| Formula | Symmetry | System | Functional | Remark | V/N [Å³/atom] | lab value |
|---|---|---|---|---|---|---|
| ordered Ga₀.₆Al₀.₄Sb | I4̄m2 | - | DFT-PBE | - | 30.1 | - |
| fluorite cadmium difluoride | Fm3̄m | -1.2% biaxial strain in the (001) plane | DFT-PBE | - | 13.6 | unstrained CdF2 (Fm-3m): volume 13.03 Å³/atom (diffraction) |
| ordered Sc₀.₆Al₀.₄N | R3̄m | - | DFT-PBE | - | 10.3 | - |
| KNiTiF₇ | Cmcm | - | PBE+U | - | 13.5 | - |
| copper silver sulfide | Cmcm | at 20 GPa | PET-OMat-S (machine-learned potential) | - | 13.9 | AgCuS (Cmcm) at ambient pressure: volume 18.00 Å³/atom (diffraction) |
| Sr₂TiRuO₆ | I4/m | - | DFT-PBE | - | 12.2 | - |
| cubic CaTiO3 | Pm-3m | - | DFT (r2SCAN) | - | 11.5 | CaTiO3 (Pnma): volume 11.18 Å³/atom (diffraction) |
| TaN | P-62m | - | LAK | - | 11.7 | volume 11.34 Å³/atom (diffraction) |
| CsHgBr₃ | Pm3̄m | - | PET-OMat-S+D3(BJ) (machine-learned potential) | - | 35.2 | volume 38.42 Å³/atom (diffraction) |
| InGaAl2O6 | Pm | - | DFT-PBEsol | - | 13.5 | - |
| TaWN₂ | P6̄ | - | rev-vdW-DF2 | - | 11.1 | - |
| PtAu | P-6m2 | +2.25% biaxial strain in the (0001) plane | EAM (force field) | doubtful: it relaxed to a cell whose proportions differ from the given one's by over 8% | 17.5 | - |